First-principles data

ScAgSe2 in No. 84 was studied in PBEsol, where its average volume per atom equals 29 Å3/atom.
Hf2Nb2C3 in No. 160 was studied in SG4, where its average volume per atom equals 13 Å3/atom.
Within MACE-MPA-0+D3(BJ) (machine-learned potential), antimony sulfobromide (SbSBr) in No. 156 is found to have an average volume per atom of 28 Å3/atom. Experiment gives SbSBr (Pnma) a volume of 26.01 Å³/atom (diffraction).
CuGePSe in No. 160 was studied in SevenNet-l3i5 (machine-learned potential), where its average volume per atom equals 21 Å3/atom.
PtSnS2Te2 in No. 44 (-1% uniaxial strain along [010]) was studied in PBEsol, where its average volume per atom equals 26 Å3/atom.
Within r2SCAN+D4, C2Cl4N3P in No. 63 is found to have an average volume per atom of 19 Å3/atom.
NiSr2O2Br2 in No. 139 (spins alternating (110) planes) was studied in rev-vdW-DF2, where its average volume per atom equals 20 Å3/atom.
Within PBEsol, Al2Ga5Sb7 in No. 119 (-1.2% uniaxial strain along [001]) is found to have an average volume per atom of 29 Å3/atom.
Within PET-OMAD-S (machine-learned potential), Al16RhCuRu6 in No. 12 (+2% biaxial strain in the (001) plane) is found to have an average volume per atom of 14 Å3/atom.
MgMnNb6 in No. 200 was studied in rMS-RPBEl, where its average volume per atom equals 17 Å3/atom.
Ru3WNbV in No. 99 (-0.8% biaxial strain in the (001) plane) was studied in r²SCAN, where its average volume per atom equals 15 Å3/atom.
Cd2SnPb3Te6 in No. 164 was studied in PBEsol, where its average volume per atom equals 31 Å3/atom.